According to PBEsol, orthorhombic Ti5Ru [Cmmm] has a DOS near E_F (about ±0.2 eV) of 1.274 states/eV per atom, a polycrystalline shear modulus in the Voigt-Reuss-Hill approximation of 61.04 GPa, an E_VRH of 160.0 GPa, a polycrystalline Poisson's ratio ν (Hill average) of 0.310, an aggregate compressional wave velocity V_P of 6.092 km s⁻¹ and a polycrystalline transverse sound velocity of 3.195 km s⁻¹.

According to HSE06, tetragonal ZrTaRu2 [P4/mmm] has an elastic stiffness coefficient c13 of 163.8 GPa, an elastic stiffness coefficient c33 of 295.7 GPa, an elastic stiffness coefficient c44 of 78.49 GPa, a polycrystalline Poisson's ratio ν (Hill average) of 0.319, an aggregate compressional wave velocity V_P of 5.389 km s⁻¹ and a polycrystalline transverse sound velocity of 2.780 km s⁻¹.

According to PET-MAD-S 1.6 (machine-learned potential), orthorhombic MgCdZn3Te5 [Imm2] has a polycrystalline shear modulus in the Voigt-Reuss-Hill approximation of 19.24 GPa, an E_VRH of 50.12 GPa, a polycrystalline Poisson's ratio ν (Hill average) of 0.303, an aggregate compressional wave velocity V_P of 3.602 km s⁻¹, a polycrystalline transverse sound velocity of 1.916 km s⁻¹ and a Debye temperature from elastic wave velocities of 203.4 K.

At the SCAN+rVV10 level, rhombohedral ScGaN2 [R-3m] ([11-20] axis strained uniaxially by +0.8%) shows an average volume per atom of 10.4 Å^3/atom.

According to PBEsol, Eu2HfZrP4 [P2/m] (remark: not the ground state) has a net magnetization of 1.67 μ_B/atom.

At the r2SCAN level, LiRh2Al [Fm-3m] (on the lattice of MnRh2Al) shows a DOS near E_F (about ±0.2 eV) of 0.619 states/eV per atom and a mean Fermi velocity ⟨v_F⟩ of 6.013 10⁵ m/s.

According to LDA, tetragonal MgZr2Al [P4/mmm] has a formation enthalpy of -0.24 eV atom⁻¹.

According to PBEsol+U+D3(BJ)-ATM, tetragonal SrSnO3 [I4/mcm] has an average volume per atom of 13.0 Å^3/atom. In the lab, SrSnO3 (Pnma) shows a volume of 13.07 Å³/atom (diffraction).